Computed values

CdHgZn2S4 [P3m1] by GLLB-SC → theoretical smallest direct gap 1.708 eV
CdZnSSe [Pmm2] by HSE06 → theoretical smallest direct gap 2.101 eV [experiment: Cd0.5Zn0.5S0.5Se0.5 (wurtzite, P63mc): band gap 2.43 eV (film, 300 K, optical transmission)]